First-principles data

crystal, space group, case, lab value, functional, remark, result
trigonal Mo2S2SeTe, P3m1, "neutral selenium-on-sulfur antisite (site 1 of 2), 24-atom supercell at -3% (0001) epitaxial strain", -, HSE06@PBE, -, calculated widest gap in the density of states around E_F 1.055 eV; calculated energy gap between occupied and unoccupied states 1.055 eV
triclinic La8O4S5Se3, P1, -, -, DFT (PBEsol), doubtful, CBM effective mass 1.40 mₑ
byströmite (magnesium antimonate), -, "neutral magnesium-site vacancy, supercell of 36 atoms", "undoped MgSb2O6 (P42/mnm): band gap 4.05 eV (powder, UV-vis diffuse reflectance)", DFT (PBEsol), "doubtful: the moment doesn't fit the electron count, so bands are partly filled on this k-mesh", calculated widest gap in the density of states around E_F 1.276 eV; calculated energy gap between occupied and unoccupied states 0.000 eV
trigonal AlAs2In2Sb(11-20) surface, P3m1, 6.5 Å thick film, -, r2SCAN meta-GGA, -, average nearest-neighbor distance ⟨d_NN⟩ 2.590 Å; film thickness measured between the outermost atomic centers 5.260 Å; minimum distance between any two atoms 2.456 Å
monoclinic Bi3SbTe6, Cm, -, -, HSE06 hybrid DFT, -, "calculated direct gap E_g,dir 0.425 eV"
monoclinic ordered Ta0.5Nb0.5P, Pc, -, -, DFT (PBE), -, bulk modulus 197 GPa
trigonal strontium cerate, P3m1, "at a (0001) biaxial strain of -1.5%, indices referred to the ordered structure's axes", -, DFT (PBE), -, unit-cell parameter a 3.804 Å; lattice constant c 6.167 Å
tetragonal ordered In0.4Ga0.6As(100) surface, I-4m2, 8.2 Å thick film, -, r2SCAN meta-GGA, -, valence band maximum below the vacuum level 5.09 eV
hexagonal Al5Nb(10-10) surface, P6_322, 13.0 Å thick film, -, DFT (PBE), -, specific surface energy 1.66 J m-2
rhombohedral As2K4Zn(11-20) surface, R-3m, 14.2 Å thick film, -, r2SCAN meta-GGA, doubtful: it includes the strain energy of another functional's geometry, specific surface energy 0.34 J m-2
tetragonal ordered Hf0.5Zr0.5O2(001) surface, P-42_1m, 6.4 Å thick film, -, DFT (PBE), -, valence band maximum below the vacuum level 6.28 eV
NaPd3O4, Pm-3n, "neutral Na-on-Pd antisite, 32-atom cell, from the pure elements", -, DFT (PBEsol), doubtful: it includes the strain energy of another functional's geometry, E_form -0.10 eV
monoclinic aluminum selenide(010) surface, Cc, 6.7 Å thick film, -, SCAN, -, electron affinity χ 3.61 eV
monoclinic ordered Ta0.5Nb0.5P2, Cm, -, -, DFT (PBE), -, unit-cell parameter a 8.891 Å; unit-cell parameter b 3.286 Å; lattice constant c 7.548 Å
orthorhombic HfSiTa, Pnma, "neutral tantalum-on-hafnium antisite, supercell of 24 atoms", -, DFT (PBE), -, density of states within about 0.4 eV of the Fermi energy 0.448 states/eV per atom
4H-SiC, P63mc, "neutral C vacancy (site 1 of 2), 32-atom cell, C-rich", -, PET-MAD-S 1.6 (machine-learned potential), -, E_form 4.52 eV
TaMo2S5Se, Cm, "sheet, 2 layers", -, optB88-vdW, doubtful, E_vac − E_F 6.12 eV
monoclinic Cd5HgS3Se3, Pm, -, -, Stillinger-Weber (force field), -, V/N 26.3 Å^3/atom
ilmenite-type LiNbO3, R-3, "(0001) surface, 9.5 Å film", -, r²SCAN+rVV10, -, specific surface energy 0.48 J m-2
tetragonal GeSbZr, P4/nmm, -, -, DFT (PBEsol), -, density of states within about 0.4 eV of the Fermi energy 0.357 states/eV per atom
rutile-type iridium oxide, -, "fluorine substitutional on oxygen, site fraction 1/16", -, r²SCAN+D3(BJ)-ATM, -, energy of substitution 0.15 eV
monoclinic CdGeO8Sn2Zn2, C2/m, -, -, optB88-vdW, doubtful: the cell and its end members may not have kept one structure, mixing energy relative to CdZnSnO4 and GeZnSnO4 in the Imma structure -7.919 meV atom⁻¹
monoclinic Al3As2GaPSb, Pm, "cadmium substitutional on gallium, site fraction 1/4", -, LAK, -, calculated widest gap in the density of states around E_F 0.634 eV; calculated energy gap between occupied and unoccupied states 0.000 eV
Cd3Sc, -, "thin (0001)-oriented layer, thickness of about 10 Å, with substitution of the outermost Cd by Ag", -, DFT (PBEsol), -, calculated bandgap 0.00 eV